Computed values

Task: estimate the r2SCAN result for a (100)-oriented BaAu3Cd2 surface (Pnma, orthorhombic).
Answer: work function 3.50 eV

Task: estimate the HSE06 result for Ta3O8 (Pmma, orthorhombic).
Answer: calculated band gap 0.00 eV

Q: What does r2SCAN, with independent particles give for Zr3O (Cmmm, orthorhombic)?
A: The film's extinction coefficient k at 193 nm is 1.97, the film's refractive index n at 193 nm is 1.29 and the thickness for an optical density of 3 at 193 nm is 56 nm.

Task: estimate the r2SCAN result for Gd2ReO5 (P4/n, tetragonal).
Answer: volume 13.1 Å³ per atom
Measurements on Gd2ReO5 (P4/n) find a volume of 13.13 Å³/atom (diffraction).

Q: What does G0W0 with the Wannier-Mott model (from r2SCAN) give for ZrSeS (P3m1, trigonal) (remark: estimated for the indirect exciton, with the direct one at 2.21 eV, and with the binding by the Wannier-Mott model)?
A: The calculated optical gap by G0W0 and the Bethe-Salpeter equation is 1.52 eV.
In the lab, ZrSeS (P-3m1) shows a band gap of 1.46 eV (single crystal, n-type, approximate).

Q: What does r2SCAN give for HfTaRe (Imma, orthorhombic)?
A: The energy of formation is -0.40 eV per atom.

Task: estimate the r2SCAN result for Sc2Co3Si5 (Ibam).
Answer: calculated band gap 0.00 eV

Q: What does HSE06 give for Tb2H4Se (R-3m, rhombohedral) (remark: 4f levels left out)?
A: The calculated least direct gap is 2.17 eV.

Task: estimate the r2SCAN result for kotulskite (PdTe).
Answer: resistivity at 300 K of a square wire 8 nm wide in r2SCAN 32.4 μΩ cm

Q: What does r2SCAN give for ScPt2In2 (P-3m1, trigonal)?
A: The volume is 20.0 Å³ per atom.

Task: estimate the r2SCANh result for ordered Ba0.8Sr0.2O (R-3m, rhombohedral).
Answer: calculated least direct gap 3.29 eV, calculated band gap with spin-orbit coupling 3.25 eV, density 5.86 g/cm³ and energy above competing phases 15 meV/atom

Task: estimate the r2SCAN result for Na2Se2O7 (P-1, triclinic).
Answer: lattice thermal conductivity in its best direction at 300 K by the Boltzmann equation in r2SCAN 1.16 W/(m K)

Q: What does r2SCAN+U give for ScVO3 (Ibca, orthorhombic) (temperature: 300) (remark: without scattering by spins)?
A: The lattice thermal conductivity in its best direction at 300 K by the Boltzmann equation in r2SCAN+U is 16.75 W/(m K), the mean lattice thermal conductivity with one isotope of each element at 300 K by the Boltzmann equation in r2SCAN+U is 16.15 W/(m K), the lattice thermal conductivity along a at 300 K by the Boltzmann equation in r2SCAN+U is 16.75 W/(m K), the lattice thermal conductivity along b at 300 K by the Boltzmann equation in r2SCAN+U is 16.71 W/(m K) and the lattice thermal conductivity along c at 300 K by the Boltzmann equation in r2SCAN+U is 14.98 W/(m K).

Task: estimate the r2SCAN result for CdZnSeS (R3m).
Answer: density 5.01 g/cm³, energy above competing phases 86 meV/atom and cohesive energy 2.79 eV/atom

Q: What does Boltzmann equation in PET-OMat, on a structure that the potential relaxed and DFT didn't give for ZnGa2O4 (Fd-3m) (temperature: 600)?
A: The share of the lattice thermal conductivity that is tunnelling between modes at 600 K by the Boltzmann equation in a learned potential is 8.59 %, the share of the heat-carrying phonons' scattering that is by four-phonon collisions at 600 K by the Boltzmann equation in a learned potential is 9.5 %, the free path beyond which half of the heat is carried at 600 K by the Boltzmann equation in a learned potential is 43.8 nm, the lattice thermal conductivity along a at 600 K by the Boltzmann equation in a learned potential is 8.27 W/(m K), the lattice thermal conductivity along b at 600 K by the Boltzmann equation in a learned potential is 8.27 W/(m K) and the lattice thermal conductivity along c at 600 K by the Boltzmann equation in a learned potential is 8.27 W/(m K).

Task: estimate the Boltzmann equation in r2SCAN result for MgZn4Se5 (I-4) (temperature: 300, grain: 20).
Answer: mean lattice thermal conductivity at 300 K by the Boltzmann equation in r2SCAN 12.88 W/(m K), lattice thermal conductivity in its worst direction at 300 K by the Boltzmann equation in r2SCAN 12.21 W/(m K), ratio of the best direction's lattice thermal conductivity to the worst's at 300 K by the Boltzmann equation in r2SCAN 1.08, mean width of the phonons, as a share of their frequency, at 300 K by the Boltzmann equation in r2SCAN 0.90 %, share of the lattice thermal conductivity that is tunnelling between modes at 300 K by the Boltzmann equation in r2SCAN 1.00 % and mean lattice thermal conductivity in r2SCAN at 300 K in grains of 20 nm 2.65 W/(m K)

Task: estimate the HSE06+D3 result for BiSb3Te6 (R3m).
Answer: calculated least direct gap 0.27 eV, density 7.22 g/cm³ and energy above competing phases 1 meV/atom
Experiment gives BiSb3Te6 (alloy, R-3m) a band gap of 0.17 eV (FTIR absorption edge).

Task: estimate the r2SCAN+rVV10 result for GdGaCl (R-3m, rhombohedral).
Answer: energy of formation -1.61 eV per atom

Task: estimate the derived from HSE06, and from the Bethe-Salpeter equation (on r2SCAN's bands, from G0W0's gap), with any spin-orbit correction result for BaGeTeO6 (P-6c2, hexagonal).
Answer: photon energy of the first bright exciton, with its try's spin-orbit shift 5.70 eV

Q: What does r2SCAN+rVV10 give for NbTe2 (P-6m2, hexagonal)?
A: The energy of formation is -0.54 eV per atom.

Task: estimate the r2SCAN, from the optical spectrum result for V2C (P-31m).
Answer: plasma energy of the free electrons 2.91 eV

Q: What does r2SCAN+rVV10 give for Sn4Sb2P (R-3m, rhombohedral)?
A: The energy of formation is 0.00 eV per atom.

Q: What does r2SCAN give for Y2In2Te (R-3m)?
A: The volume is 30.7 Å³ per atom.

Q: What does r2SCAN+rVV10 give for Mg2HgZnSe4 (I-42m, tetragonal)?
A: The lattice thermal conductivity along a at 300 K by the Boltzmann equation in r2SCAN is 2.49 W/(m K), the lattice thermal conductivity along b at 300 K by the Boltzmann equation in r2SCAN is 2.49 W/(m K), the lattice thermal conductivity along c at 300 K by the Boltzmann equation in r2SCAN is 2.04 W/(m K), the free path beyond which half of the heat is carried at 300 K by the Boltzmann equation in r2SCAN is 30.8 nm, the mean lattice thermal conductivity with one isotope of each element at 300 K by the Boltzmann equation in r2SCAN is 2.39 W/(m K) and the share of the heat-carrying phonons' scattering that is by four-phonon collisions at 300 K by the Boltzmann equation in r2SCAN is 26.0 %.